{"compound": "BiSe2", "space_group": "C2/m", "system": "sheet, 1 layer", "method": "TASK", "calculated lowest direct bandgap [eV]": 2.339}
{"compound": "RbAg3Se2", "space_group": "C2/m", "method": "r²SCAN", "calculated lowest direct bandgap [eV]": 0.406}
{"compound": "Sr2CeO4(100) slab", "space_group": "Pbam", "system": "6.1 Å film", "method": "HSE06", "calculated lowest direct bandgap [eV]": 3.049}
{"compound": "CaTl2I4", "space_group": "C2/m", "method": "TM", "calculated lowest direct bandgap [eV]": 2.776}
{"compound": "RaCd2P2(100) slab", "space_group": "I4/mmm", "system": "8.5 Å film", "method": "sX-LDA", "remark": "doubtful: the gap is so narrow that the bands may be crossed or inverted", "calculated lowest direct bandgap [eV]": 0.135}
{"compound": "WSSe", "space_group": "Pmma", "method": "rVV10", "calculated lowest direct bandgap [eV]": 1.251, "observed": "WSSe (alloy, P63/mmc): optical gap 1.77 eV (1 layer, micro-photoluminescence peak)"}
{"compound": "SrZrSe3(010) slab", "space_group": "Pnma", "system": "7.9 Å film", "method": "r²SCAN", "calculated lowest direct bandgap [eV]": 1.668}
{"compound": "B3P2As(11-20) slab", "space_group": "P3m1", "system": "8.1 Å film", "method": "SCAN+rVV10", "calculated lowest direct bandgap [eV]": 1.041}
{"compound": "Mg2SSe(010) slab", "space_group": "Pmmn", "system": "21.3 Å film", "method": "PBEsol", "calculated lowest direct bandgap [eV]": 2.145}
{"compound": "GaAl2AsSb2(100) slab", "space_group": "I-4m2", "system": "10.6 Å film", "method": "HSE06", "calculated lowest direct bandgap [eV]": 1.348}
{"compound": "CaSnN2", "space_group": "R-3m", "method": "HSE06", "calculated lowest direct bandgap [eV]": 2.784, "hole eff. mass (directional harmonic avg.) [mₑ]": 0.658, "observed": "band gap 2.3 eV (UV-vis diffuse reflectance)"}
{"compound": "ZrSn2S5Se", "space_group": "Cm", "method": "LDA", "calculated lowest direct bandgap [eV]": 0.541}
{"compound": "BeCdSe2", "space_group": "Pna21", "system": "(100) surface, 10.1 Å film", "method": "HSE06", "calculated lowest direct bandgap [eV]": 2.912}
{"compound": "low cristobalite (SiO2)", "system": "(001) face, 5.3 Å film", "method": "LDA", "calculated lowest direct bandgap [eV]": 3.490, "observed": "bulk SiO2 (P42/mnm): optical gap 8.75 eV (single crystal, 290 K, optical absorption threshold)"}
{"compound": "In3Ga2PSb4(11-20) slab", "space_group": "R3m", "system": "6.6 Å film", "method": "HSEsol", "calculated lowest direct bandgap [eV]": 0.939}
{"compound": "Na2HgSe2", "space_group": "I4/mmm", "method": "PBEsol", "calculated lowest direct bandgap [eV]": 1.379}
{"compound": "PbClBr", "space_group": "Pnma", "method": "HSE06", "calculated lowest direct bandgap [eV]": 4.450}
{"compound": "Cd2HgO3", "space_group": "R-3m", "system": "(10-10) surface, 5.9 Å film", "method": "r²SCAN", "calculated lowest direct bandgap [eV]": 0.309}
{"compound": "CsInBr3(10-10) slab", "space_group": "R-3", "system": "4.7 Å film", "method": "LDA", "calculated lowest direct bandgap [eV]": 1.799}
{"compound": "Rb2KTcO4", "space_group": "I-4", "system": "(100) surface, 15.8 Å film", "method": "HSE06", "calculated lowest direct bandgap [eV]": 1.730}
{"compound": "SrSn2Te3(11-20) slab", "space_group": "P-3m1", "system": "9.0 Å film", "method": "HISS", "calculated lowest direct bandgap [eV]": 2.002}
{"compound": "BaCaSn", "space_group": "Pnma", "system": "(001) surface, 14.3 Å film", "method": "HSE03", "calculated lowest direct bandgap [eV]": 0.585}
{"compound": "RbAg2Cl3", "system": "slab cut parallel to the (010) plane, about 8 Å thick (on the ordered crystal's own axes)", "method": "HSE06", "calculated lowest direct bandgap [eV]": 3.583}
{"compound": "Cs2BaCd2Te4", "space_group": "C2/m", "method": "HSE06", "calculated lowest direct bandgap [eV]": 2.285}